First-principles data

formula, space group, case, method, remark, result, experiment
Be1 Te1, P4_2/mnm, at a pressure of 1 GPa, HSE06, -, theoretical minimum direct band gap 2.911 eV, "Be1 Te1 (zinc blende, F-43m) at ambient pressure: smallest direct gap 4.1 eV (300 K, optical reflection)"
Ge1 Hg1 Rb2 Se4, I-42m, (100)-plane biaxial strain: -1.5%, TASK, -, theoretical minimum direct band gap 2.592 eV, -
Cu3 P1 S4, P-43m, -, HSE06, -, theoretical minimum direct band gap 1.503 eV; modulus of rigidity (Hill average) 31.72 GPa; Hill Young's modulus E_H 83.61 GPa; elastic tensor component C11 104.9 GPa; elastic tensor component C12 62.37 GPa; elastic tensor component C44 41.46 GPa, -
MgOF, C2/m, -, HSE06, -, theoretical minimum direct band gap 6.617 eV, -
Cd2 O6 Sb1 Y1, R3, using the Cd2YBiO6 cell parameters, QSGW, -, theoretical minimum direct band gap 4.192 eV, -
Ge1 O2, Pbca, -, HSE12, -, theoretical minimum direct band gap 4.766 eV, "Ge1 O2 (rutile, P42/mnm): band gap 4.6 eV (single crystal, spectroscopic ellipsometry)"
rock-salt CaSe, Fm-3m, "+1.5% strain along [111], no Poisson relaxation", HSE06, -, theoretical minimum direct band gap 4.043 eV, "unstrained CaSe (NaCl type, Fm-3m): smallest direct gap 4.9 eV (single crystal, 2 K, direct gap at X point)"
Fr1 K2 O4 Ta1, I-42m, -, HISS, -, theoretical minimum direct band gap 5.782 eV; orientationally averaged effective hole mass (harmonic average) 2.446 m_e; modulus of rigidity (Hill average) 11.39 GPa; Hill Young's modulus E_H 30.53 GPa; elastic tensor component C11 68.05 GPa; elastic tensor component C12 18.29 GPa, -
Y2AlInO6, P21/c, -, r²SCAN0+SOC, -, theoretical minimum direct band gap 7.088 eV, -
thortveitite-type Sc2Ge2O7, C2/m, "(100) in-plane biaxial strain of +1.5%, no out-of-plane cell relaxation", DSH+SOC, -, theoretical minimum direct band gap 7.811 eV, -
Ag1 As1 In2 S2, I-4m2, at a pressure of 4 GPa, evGW@r²SCAN, -, theoretical minimum direct band gap 0.831 eV, -
Bi1 K1 O2, C2/c, -, revM06, -, theoretical minimum direct band gap 4.483 eV, -
Al1 Ga1 N2, P4/mmm, "+3% strain along [100], no Poisson relaxation", WC, -, theoretical minimum direct band gap 1.617 eV, -
Mg2 N3 Ta1, Cmc2_1, -, M08-SO, -, theoretical minimum direct band gap 6.964 eV, -
Cd1 Pb6 S1 Te6, R3m, -, HISS+SOC, doubtful: this method may have relaxed the cell to another structure than the given one, theoretical minimum direct band gap 0.830 eV, -
CuGaSeTe, I212121, +1.6% biaxial strain in the (100) plane, r²SCAN+rVV10+SOC, -, theoretical minimum direct band gap 0.340 eV, "CuGaSeTe (I-42d): band gap 1.4 eV (film, optical transmittance and reflectance)"
Cl2 Cs2 F4 Ti1, C2/m, (001)-plane biaxial strain: +0.8%, PBEsol, -, theoretical minimum direct band gap 3.466 eV, -
As2 Ca3, P-3m1, -, PBE0, -, theoretical minimum direct band gap 2.498 eV, -
Al1 N1, F-43m, +1.5% strain applied along the [111] axis, GW (G0W0@HSE06), -, theoretical minimum direct band gap 6.321 eV, "Al1 N1 (F-43m): smallest direct gap 5.93 eV (film, spectroscopic ellipsometry)"
SrCaCdTeO6, Cm, on the lattice of SrCaMgTeO6, r²SCAN+D3(BJ)-ATM, -, theoretical minimum direct band gap 3.216 eV, -
Cs1 In1 S2, C2/c, using the CsGaS2 cell parameters, DD-r²SCANH+SOC, -, theoretical minimum direct band gap 4.637 eV, -
PdSe6Br2, P-1, -, PBEsol, -, theoretical minimum direct band gap 0.646 eV, -
O1 Sr1, P6_3/mmc, initial structure: wurtzite, HSE06, -, theoretical minimum direct band gap 3.931 eV, "O1 Sr1 (NaCl structure, Fm-3m): smallest direct gap 5.79 eV (2 K, at X)"
InGaSe2, Pmn21, -, HSE06, -, theoretical minimum direct band gap 1.973 eV, -
Br1 Cl1 H2 Na4, P2/m, at a pressure of 6 GPa, HSE06, -, theoretical minimum direct band gap 5.213 eV, -
Ca6 S5 Se1, C2/m, at a pressure of 4 GPa, mTASK, -, theoretical minimum direct band gap 4.574 eV, -
Cd5 Hg1 Te8 Zn2, P3m1, -, HSE06, -, theoretical minimum direct band gap 1.152 eV, -
Be2 Cd3 S4 Te1, R3m, -, HISS+SOC, -, theoretical minimum direct band gap 1.962 eV, -
TlNaAg2Se2, P-3m1, -, TPSSh, -, theoretical minimum direct band gap 0.494 eV, -
Cd1 K2 S4 Si1, C2, -, HSE06, -, theoretical minimum direct band gap 3.970 eV; modulus of rigidity (Hill average) 7.76 GPa; Hill Young's modulus E_H 21.37 GPa; Poisson's ratio (Hill) 0.377; longitudinal sound velocity v_l (polycrystalline) 3.819 km s⁻¹; transverse wave speed c_T in a polycrystalline solid 1.698 km s⁻¹, -
Cd1 Hg3 S4, R3m, at a pressure of 0.5 GPa, HSE06, -, theoretical minimum direct band gap 0.710 eV, -
Cd1 O2 Sr1, R-3m, using the SrCaO2 cell parameters, HSE06, -, theoretical minimum direct band gap 3.445 eV, -